Simulation summary

## GaVSn₂ (space group R3m)
LDA results
calculated E_gap: 0.00 eV

## Ba₂ZrTiO₆ (space group P4/mmm)
GW (G0W0@PBE) results
calculated E_gap: 3.61 eV
observed: Ba2ZrTiO6 (alloy, Pm-3m): band gap = 3.3 eV (diffuse reflectance)

## Sn3SiO8 (space group Cmmm), +3% uniaxial strain along [001], other dimensions held
HSE06@PBE results
calculated E_gap: 2.30 eV

## ScPb₂TaO₆ (space group Amm2), +1% uniaxial strain along [001], other dimensions held
PBEsol0 results
calculated E_gap: 4.48 eV

## Hf₂ZrTiO₈ (space group Cmmm), +2.4% biaxial strain in the (010) plane, other dimensions held
HSEsol results
calculated E_gap: 4.04 eV

## WMo₃ (space group C2/m), -1% biaxial strain in the (010) plane
r2SCAN results
calculated E_gap: 0.00 eV

## tetragonal zirconia, -1.5% biaxial strain in the (110) plane
GW (G0W0@PBE) results
calculated E_gap: 5.42 eV
observed: unstrained ZrO2 (tetragonal, P42/nmc): band gap = 5.8 eV

## MgAgAs-type LuNiSb
HSE06 results
calculated E_gap: 0.35 eV

## InAl5N6 (space group P3m1)
PBEsol results
calculated E_gap: 1.34 eV

## MoS2, sheet
WC+SOC results
calculated E_gap: 1.58 eV

## rhombohedral indium oxide
optB88-vdW results
calculated E_gap: 0.96 eV
observed: optical gap = 3.7 eV (corundum (α))

## Mg2SnSiN4 (space group I-4), +1% biaxial strain in the (001) plane
PBEsol results
calculated E_gap: 2.06 eV

## CuBiO₂ (space group Immm), -1.5% biaxial strain in the (010) plane
HSE06 results
calculated E_gap: 1.64 eV

## WPtS₄ (space group C2/m), at 3 GPa
HSE06 results
calculated E_gap: 0.88 eV

## Ga₇N₄As₃ (space group R3m)
LDA results
calculated E_gap: 0.00 eV

## Hg₃Zn₂Se₂Te₃ (space group R3m), -1.2% uniaxial strain along [11-20]
LDA results
calculated E_gap: 0.00 eV

## Al2S3 (space group R-3c), -3% biaxial strain in the (0001) plane
PBE results
calculated E_gap: 2.23 eV
observed: unstrained Al2S3 (α, P61): band gap = 4.1 eV (300 K)

## SbI3, sheet, +1.6% biaxial strain in its plane
GLLB-SC results
calculated E_gap: 3.50 eV

## insoluble anhydrite (calcium sulfate), +0.8% uniaxial strain along [100]
HSE06@PBE results
calculated E_gap: 8.11 eV

## Sr₂CaZr₃O₉ (space group P4/mmm), at 4.5 GPa
r2SCAN results
calculated E_gap: 3.93 eV

## zinc blende cadmium sulfide (space group F-43m)
HSE06 results
calculated E_gap: 2.16 eV
observed: band gap = 2.53 eV (zincblende)

## sodium lanthanum titanate (space group I-42m)
r2SCAN results
calculated E_gap: 2.50 eV

## B32 LiIn, on the lattice of LiCd
LDA (VWN) results
calculated E_gap: 0.00 eV

## Hf₂NbCN₂ (space group I4mm), on the lattice of Hf2ZrCN2
SCAN results
calculated E_gap: 0.00 eV